{"formula": "W2PdPt5", "sg": "C222, No. 21", "xc": "DFT (PBEsol)", "mean atomic volume [Å3/atom]": 15}
{"formula": "Ti5Sn", "case": "(100)-cut slab, thickness ≈ 8 Å, Hf substituted for the outermost Ti", "xc": "hybrid DFT (HSE06)", "electronic density of states near the Fermi level (within about 0.2 eV) [states/eV per atom]": 0.642}
{"formula": "WSTe", "sg": "Pmma, No. 51", "xc": "HSE06+D3", "mean atomic volume [Å3/atom]": 21}
{"formula": "LaMo2Si2C", "sg": "P4/mmm, No. 123", "xc": "PBEsol+DMFT", "largest lasting magnetic moment of any d shell in the paramagnetic regime [Bohr magnetons]": 0.136, "maximum short-time (τ = 0) d-shell moment [Bohr magnetons]": 1.725, "quasi-particle mass in units of the bare band mass": 1.099}
{"formula": "TaNbMo2C3", "sg": "R3m", "case": "neutral Mo vacancy (3-fold site), 28-atom cell, from the pure elements", "xc": "MACE-MPA-0 (machine-learned potential)", "defect formation enthalpy ΔHf [eV]": 2.3}
{"formula": "La2CuSn6", "sg": "Amm2, No. 38", "case": "(010)-oriented surface, thickness t = 8.9 Å", "xc": "SevenNet-l3i5 (machine-learned potential)", "specific surface energy [J/m2]": 0.6}
{"formula": "Hf2ZrS4Se2", "sg": "P-3m1, No. 164", "xc": "r2SCAN+D3(BJ)", "unit-cell edge length a [Å]": 3.675, "lattice parameter c [Å]": 17.91}
{"formula": "Hf5TaRu6", "sg": "Immm", "case": "neutral Hf vacancy (site 3 of 3), 24-atom cell", "xc": "optB88-vdW", "electronic density of states near the Fermi level (within about 0.4 eV) [states/eV per atom]": 0.293}
{"formula": "HfCuAl2", "sg": "P4/mmm, No. 123", "case": "substitutional vanadium on the Hf site, 1-in-8 replacement", "xc": "r2SCAN+D3(BJ)", "electronic density of states near the Fermi level (within about 0.4 eV) [states/eV per atom]": 0.359}
{"formula": "Ru5Rh", "sg": "C2/m, No. 12", "case": "(100)-oriented surface, thickness t = 12.3 Å", "xc": "MGGAC", "electronic density of states near the Fermi level (within about 0.2 eV) [states/eV per atom]": 1.018}
{"formula": "HfTi2C2", "sg": "R-3m, No. 166", "case": "(11-20)-oriented surface, thickness t = 9.4 Å", "xc": "r2SCAN+SOC", "calculated Eg [eV]": 0.0}
{"formula": "Zn8S5Se3", "sg": "Pmm2, No. 25", "case": "As_Se defect (site 2 of 2), 1-in-6 replacement", "xc": "PET-OMat-S (machine-learned potential)", "energy of substitution [eV]": 1.8}
{"formula": "RuIr4", "sg": "R-3m", "xc": "hybrid DFT (HSE06)", "electronic density of states near the Fermi level (within about 0.2 eV) [states/eV per atom]": 0.699}
{"formula": "tetragonal YC2", "sg": "I4/mmm, No. 139", "case": "(001)-oriented surface, thickness t = 12.3 Å", "xc": "r2SCAN+rVV10", "vacuum work function [eV]": 4.3}
{"formula": "montroydite (HgO)", "sg": "Pnma", "case": "Co substituting for Hg, 1 in 16", "xc": "rVV10", "calculated energy gap between occupied and unoccupied states [eV]": 0.109}
{"formula": "Ba3Sr", "sg": "P-6m2, No. 187", "case": "(11-20)-oriented surface, thickness t = 6.4 Å", "xc": "rev-vdW-DF2", "calculated Eg [eV]": 0.0}
{"formula": "SnTe2", "sg": "Pa-3, No. 205", "case": "Sb_Te defect, 1-in-16 replacement", "xc": "PET-OMAD-S (machine-learned potential)", "energy of substitution [eV]": 0.0}
{"formula": "Zr2Zn3Ga3", "sg": "Pmmm, No. 47", "xc": "DFT (PBEsol)", "electronic density of states near the Fermi level (within about 0.4 eV) [states/eV per atom]": 0.259}
{"formula": "TaNb2WS8", "sg": "P-6m2, No. 187", "case": "P_S defect (site 3 of 4), 1-in-32 replacement", "xc": "HSE06+D3(BJ)", "remark": "doubtful: the cells may differ in a second way, such as a distortion that only some of them made, so their differences needn't come from the stated change", "electronic density of states near the Fermi level (within about 0.4 eV) [states/eV per atom]": 0.371}
{"formula": "L21 MnCo2Ge", "xc": "DFT (r2SCAN)", "electronic density of states near the Fermi level (within about 0.4 eV) [states/eV per atom]": 0.344, "near-EF spin polarization [%]": 66.41, "maximum local spin moment [Bohr magnetons]": 3.234, "measured": "ordered moment = 3.25 μB (for Mn, XMCD)"}
{"formula": "GaAl4P2As3", "sg": "R3m, No. 160", "xc": "DFT (PBEsol)", "C13 [GPa]": 40.18, "C33 [GPa]": 152.0, "C44 [GPa]": 37.45, "Poisson's ratio νH in the Hill approximation": 0.267, "Vickers hardness (empirical model) [GPa]": 6.456, "polycrystalline longitudinal sound velocity [km s⁻¹]": 6.172}
{"formula": "H4MnS2Cl2", "sg": "C2/m, No. 12", "xc": "r2SCAN+D3(BJ)", "formation energy per atom [eV atom⁻¹]": -0.7}
{"formula": "CsAgCl3", "sg": "I4/mmm, No. 139", "case": "V_Ag^{×} defect (4-fold site), 40-atom host supercell", "xc": "v2-sregTM", "electronic density of states near the Fermi level (within about 0.4 eV) [states/eV per atom]": 0.277}
{"formula": "Cu2GaAlO4", "sg": "P-3m1, No. 164", "case": "Sn_Ga defect, 1-in-4 replacement", "xc": "DFT (PBEsol)", "calculated largest Eg near the Fermi energy [eV]": 0.639, "calculated energy gap between occupied and unoccupied states [eV]": 0.000, "measured": "undoped CuAl0.5Ga0.5O2 (alloy, R-3m): band gap = 2.84 eV (optical absorption)"}